Formula, Symmetry, System, experimental value, Method, Remark, Result
Ga6AlN7, C2/m, -, -, DFT-PBE, -, D_calc 6.755 g/cm³; mean distance to the closest neighbouring atom 2.099 Å; a-axis length 9.488 Å; b lattice parameter 4.239 Å; lattice parameter c 6.709 Å; β (conventional cell) 98.12 °
SnPtS4, C2/m, +2% biaxial strain in the (100) plane, -, GW (G0W0@PBE), -, calculated band gap 1.1 eV
La2YAlO6, P3m1, -, -, DFT-PBE, -, directionally averaged hole effective mass (harmonic mean) 3.810 m₀
K2Sn2O3, I213, +1.6% biaxial strain in the (111) plane, -, WC, -, directionally averaged hole effective mass (harmonic mean) 0.199 m₀; strain energy per atom 1.913 meV per atom; average in-plane stress (tensile positive) 0.920 GPa
TaCuS2, P6_3mc, "biaxial ε∥ = -1.5%, (0001) plane", -, PET-OMAD-S (machine-learned potential), -, strain energy per atom 4.287 meV per atom; average in-plane stress (tensile positive) -2.856 GPa
CrNbO4, Cmmm, without spin polarization, -, PBEsol+U, doubtful: it includes the strain energy of another functional's geometry, energy difference ΔE relative to the ferromagnetically initialised solution 2731 meV per Cr atom
TiHfCN, P4/mmm, "under biaxial strain of +2% in the (001) plane, other dimensions fixed", -, DFT-PBEsol, -, DOS near EF (about ±0.2 eV) 0.321 states/eV per atom; average Fermi velocity 6.282 10⁵ m/s
Si3C, R3m, -1.5% uniaxial deformation along [1-100], -, DFT-PBE, -, DOS near EF (about ±0.2 eV) 0.197 states/eV per atom; average Fermi velocity 6.858 10⁵ m/s; strain energy per atom 1.403 meV per atom; uniaxial stress σ (positive in tension) -1.591 GPa
PdPt2Ni, Pmmm, -, -, revTPSS, -, DOS near EF (about ±0.2 eV) 1.347 states/eV per atom; average Fermi velocity 2.907 10⁵ m/s; near-EF spin polarization -36.78 %; maximum local spin moment 0.898 Bohr magnetons
Ti2HfO5, Cm, "under biaxial strain of +2.4% in the (001) plane, other dimensions fixed", -, GFN1-xTB (tight binding), -, DOS near EF (about ±0.4 eV) 0.978 states/eV per atom; strain energy per atom 11.67 meV per atom; average in-plane stress (tensile positive) 5.935 GPa
NbSSe, -, "sheet, under an in-plane biaxial strain of -0.5%", -, GFN1-xTB (tight binding), -, calculated band gap 0.0 eV
Mo4SSe7, Cm, at 1 GPa, -, PBE+D3(BJ), -, a-axis length 25.65 Å; b lattice parameter 3.250 Å; lattice parameter c 5.628 Å; D_calc 7.029 g/cm³; mean distance to the closest neighbouring atom 2.491 Å; shortest S–neighbor distance in the first coordination shell 2.399 Å
WMoSe4, -, "sheet, +1.6% uniaxial strain along the shortest lattice vector", -, DFT-PBEsol, -, lowest zone-center optical phonon frequency (negative if imaginary) 102.5 cm-1
SnWS4, Imma, "+1.5% biaxial strain in the (001) plane, other dimensions held", -, DFT-PBE, -, DOS near EF (about ±0.4 eV) 0.364 states/eV per atom; strain energy per atom 2.673 meV per atom; average in-plane stress (tensile positive) 1.144 GPa
Pt2PdSi, Pmc2_1, -, -, DFT-PBEsol, -, DOS near EF (about ±0.2 eV) 0.438 states/eV per atom
Mn2AsBr, P3m1, -, -, r2SCAN+rVV10, -, calculated band gap 0.0 eV
WMoS2Se2, Pm, "under biaxial strain of +3% in the (001) plane, other dimensions fixed", "WMoS2Se2 (alloy, P63/mmc): optical gap = 1.74 eV (nanostructure, UV-Vis absorbance)", PBE0@PBE, -, calculated smallest direct gap 2.272 eV
ScAlO3, Cm, "[001] axis strained by -3.6%, remaining dimensions unchanged", -, SevenNet-l3i5 (machine-learned potential), -, strain energy per atom 9.232 meV per atom; uniaxial stress σ (positive in tension) -6.580 GPa
K2SeBr6, Fm-3m, -0.5% uniaxial deformation along [110], unstrained K2SeBr6 (Fm-3m): volume = 30.91 Å³/atom (diffraction), DFT (LDA), -, V/N 29 Å³ per atom
In3Sb, Pmm2, -, -, DFT-PBEsol, -, DOS near EF (about ±0.2 eV) 0.437 states/eV per atom; average Fermi velocity 8.749 10⁵ m/s
L12 Pt3Ag, Pm-3m, "biaxial ε∥ = +1.5%, (110) plane", -, PET-OMat-S (machine-learned potential), without LO-TO splitting, highest phonon wavenumber at q = 0 (without LO–TO splitting) 189 cm-1
NbWMoSi6, Fmm2, +2.4% biaxial strain in the (001) plane, -, DFT-r2SCAN, -, a-axis length 4.678 Å; b lattice parameter 8.116 Å; lattice parameter c 13.60 Å; D_calc 6.962 g/cm³; mean distance to the closest neighbouring atom 2.620 Å; shortest Nb–neighbor distance in the first coordination shell 2.643 Å
Ti3Ta2Nb2N7, R3m, at 12 GPa, -, WC, -, DOS near EF (about ±0.4 eV) 0.409 states/eV per atom
GaP, P-6m2, -, "GaP (phase not stated): band gap = 2.24 eV (indirect, approximate)", DFT-r2SCAN, -, calculated band gap 0.0 eV
Zr3TiO8, Amm2, -, -, DFT-r2SCAN, doubtful, directionally averaged hole effective mass (harmonic mean) 1.697 m₀
B2 ZnY, -, -, volume = 22.90 Å³/atom (diffraction), DFT-r2SCAN, -, V/N 23 Å³ per atom
Ti7NiSi8, Pm, "under biaxial strain of +2.4% in the (001) plane, other dimensions fixed", -, DFT (LDA), -, DOS near EF (about ±0.4 eV) 0.643 states/eV per atom
Ba2SnO4, I4/mmm, -, -, HSE06@PBE, -, calculated band gap 4.0 eV
Li2IrOsO6, R-3, -, -, SCAN, -, DOS near EF (about ±0.2 eV) 0.424 states/eV per atom
Hg3AsSe4I, P6_3mc, -, band gap = 2.13 eV (optical absorption), PBE+D3(BJ), -, calculated band gap 1.1 eV
HgCdSTe, R3m, -, -, DFT-PBEsol, -, a-axis length 4.358 Å; lattice parameter c 21.46 Å; D_calc 6.669 g/cm³; mean distance to the closest neighbouring atom 2.613 Å; shortest Te–neighbor distance in the first coordination shell 2.763 Å; longest Te–X distance (X = first-shell neighbor) 2.811 Å
Ag2LiCl2Br, P3m1, "biaxial ε∥ = -1.5%, (0001) plane", -, GLLB-SC, -, conduction-band effective mass 0.33 m₀